Calculated properties

Crystal; Space group; System; Method; Remark; Result; experiment
In2Si2O7; P21/c; -; r2SCAN meta-GGA; -; calculated smallest direct gap 3.579 eV; -
Pb2SnHf3O9; P4/mmm; -; DFT (PBEsol); doubtful; electron effective mass 0.26 electron masses; -
MnFe3PtNi; Pmm2; under 5 GPa pressure; HSE12; -; magnetic moment 2.36 μB per atom; -
Ru2CoNiAl4; P4mm; -; r2SCAN meta-GGA; -; volume 12.5 Å³ per atom; -
Pd3Au2AgIn2; R3m; -; r2SCAN meta-GGA; -; calculated band gap 0.00 eV; -
Mg2MnPN4; Fmm2; -; vdW-DF-C09; -; largest spin moment on one atom 3.458 μB; -
PtPdGeSi; Pm; -; BLYP; -; density of states within about 0.2 eV of the Fermi level 0.301 states/eV per atom; -
TaPbSe2; P6_3/mmc; -; BEEF-vdW; -; formation energy -0.62 eV per atom; -
ScCuOSe; R-3m; -; SevenNet-0 (machine-learned potential); -; volume 15.2 Å³ per atom; -
cotunnite (plumbous chloride); -; sheared by +1.5% between the [010] and [100] axes; DFT (PBEsol); -; "lowest optical phonon at the zone centre (negative if imaginary) 23.90 cm⁻¹; mean electronic relative permittivity 5.196; long-wavelength refractive index (mean over directions) 2.280"; "unstrained PbCl2 (Pnma): electronic permittivity 4.5 (square of refractive index); unstrained PbCl2 (cotunnite, Pnma): refractive index 2.217 (at 589 nm, natural mineral)"
Ti2Co4GaAl; P4/mmm; P4/mmm site ordering, fraction of unlike pairs = 33%; r2SCAN meta-GGA; -; calculated band gap 0.00 eV; -
zircon-type ZrSiO4; -; +2% equibiaxial strain in (110); HLE17; -; calculated smallest direct gap 4.967 eV; -
ZrP2O6H2; P-3m1; -0.8% equibiaxial strain in (0001); HSE06+D3; -; "lattice constant a 5.400 Å; lattice constant c 5.588 Å; density 2.956 g/cm³; mean distance to the nearest neighbour 1.518 Å; shortest distance from P to its first shell of neighbours 1.391 Å; longest distance from P to its first shell of neighbours 1.512 Å"; unstrained ZrP2O6H2 (P-3m1): a = 5.418, c = 5.579 Å (diffraction)
Ru2PdNiSiGe3; Cm; -; DFT (PBEsol); -; formation energy -0.42 eV per atom; -
AgAu5In4Sb4; P-1; +0.5% equibiaxial strain in (100); vdW-DF; -; density of states within about 0.4 eV of the Fermi level 0.381 states/eV per atom; -
Ge2Nb2O7; C2/m; -; MACE-MPA-0 (machine-learned potential); without LO-TO splitting; highest zone-center phonon 714 cm⁻¹; -